First-principles data

Task: estimate the Boltzmann equation in r2SCAN+rVV10 result for NdLuO2Br2 (P4/nmm) (temperature: 300).
Answer: mean lattice thermal conductivity at 300 K by the Boltzmann equation in r2SCAN 3.77 W/(m K), mean width of the phonons, as a share of their frequency, at 300 K by the Boltzmann equation in r2SCAN 2.2 % and share of the lattice thermal conductivity that is tunnelling between modes at 300 K by the Boltzmann equation in r2SCAN 4 %

Q: What does HSE06 with spin-orbit coupling give for Cl6HfZr2 (No. 8)?
A: The computed band gap is 1.36 eV.

Q: What does r²SCAN give for NaPb2BrF4 (P4/mmm)?
A: The volume is 18.8 Å³/atom.

Q: What does r²SCAN give for K2O3Pb2 (No. 199)?
A: The largest coupling of a longitudinal thickness vibration is 0.0 %, the largest longitudinal piezoelectric strain coefficient is 0.5 pC/N, the largest longitudinal piezoelectric stress coefficient is 0.02 C/m², the largest transverse coefficient e31,f of a clamped film is 0.02 C/m², the largest longitudinal piezoelectric voltage coefficient is 6.3 mV m/N and the largest harvesting figure e31,f²/ε is 0.0 GPa.

Q: What does GGA-PBEsol give for B4C (Cm)?
A: The mean linear thermal expansion at 300 K in the full quasi-harmonic approximation by PBEsol is 2.2 10⁻⁶/K, the share of the other modes' expansion at 300 K that stiffening modes cancel, by PBEsol is 3 % and the thermal pressure coefficient from 300 to 1000 K by PBEsol is 3.31 MPa/K.
In the lab, B4C (R-3m) shows a linear thermal expansion coefficient of 4.5 10⁻⁶/K (approximate).

Q: What does r2SCAN+rVV10 give for O5Ti4 (No. 87)?
A: The density is 5.04 g/cm³, the energy above competing phases is 65 meV/atom, the cohesive energy is 6.78 eV/atom and the states at Fermi level is 0.38 per eV per atom.

Q: What does r²SCAN give for rocksalt AsTb?
A: The volume is 24.8 Å³/atom.
Experimentally, it has a volume of 24.69 Å³/atom (diffraction).

Task: estimate the HSE result for FTl (No. 141).
Answer: computed least direct gap 3.24 eV

Q: What does an optimally tuned hybrid with spin-orbit coupling give for F2OScTl (No. 123)?
A: The computed band gap is 3.48 eV.

Q: What does r²SCAN give for GaMgPd (No. 62)?
A: The volume is 16.5 Å³/atom.

Task: estimate the HSE result for BH4I3Sr2 (No. 156).
Answer: computed least direct gap 4.46 eV

Q: What does HSE give for YAuS2 (P-421m)?
A: The computed least direct gap is 1.43 eV.

Q: What does r²SCAN give for AsO5Ta (No. 9) (remark: without LO-TO splitting)?
A: The top optical phonon is 1023 cm-1.

Task: estimate the r2SCANh result for Nd2O2Se3Ti (No. 20) (remark: 4f levels left out).
Answer: computed least direct gap 1.22 eV

Q: What does r2SCAN+rVV10 give for BiF4 (I4/mmm)?
A: The energy of formation is -2.15 eV/atom.

Task: estimate the r²SCAN result for KLiMgS2 (I-4m2).
Answer: electronic permittivity by r2SCAN 3.49

Q: What does HSE06 (with PBE's spin-orbit coupling added) give for Cs2I6Po (No. 225) (gap: HSE06, wavelength: 589, thickness: 500)?
A: The computed excess of the least direct gap over the band gap with spin-orbit coupling is 0.00 eV.

Task: estimate the a calculation of effective masses (r2SCAN on HSE06's structure, without spin-orbit coupling) result for CaO6Sn2Sr (No. 146).
Answer: hole mass in the lightest direction 3.28 mₑ, hole mass in the heaviest direction 5.86 mₑ, holes' distance to the next band at their edge 0.22 eV, electrons' least distance to the next band, among the states near their edge 3.39 eV and holes' least distance to the next band, among the states near their edge 0.02 eV

Q: What does r²SCAN give for Ni3CdSnS2 (R-3m)?
A: The lowest plasma frequency of any direction is 1.37 eV, the highest plasma frequency of any direction is 2.57 eV, the root-mean-square Fermi velocity is 2.67 10⁵ m/s, the resistivity times mean free path is 30.4 10⁻¹⁶ Ω m², the resistivity times mean free path, along the best axis is 23.7 10⁻¹⁶ Ω m² and the resistivity times mean free path, along the worst axis is 71.1 10⁻¹⁶ Ω m².

Task: estimate the r²SCAN result for InNaS2 (No. 166).
Answer: mean electron mass 0.44 m_e

Task: estimate the r2SCAN+rVV10 result for BrCdNO3 (No. 33).
Answer: volume 16.6 Å³/atom

Q: What does at 0 K, r2SCAN give for YGaO3 (R3c)?
A: The largest clamped Pockels coefficient r is 2.89 pm/V, the clamped n³r in the best direction is 25.4 pm/V and the largest clamped n³r over the permittivity along the field is 1.11 pm/V.

Task: estimate the r2SCAN+rVV10 result for demicheleite-(Br) (BiBrS) (No. 62).
Answer: lowest optical vibration 28 cm⁻¹ and highest vibration at Γ, with the longitudinal shift 304 cm⁻¹

Task: estimate the DD-r2SCANH with spin-orbit coupling result for AsCuISc (No. 164).
Answer: excess of the least direct gap over the band gap by DD-r2SCANH 0.57 eV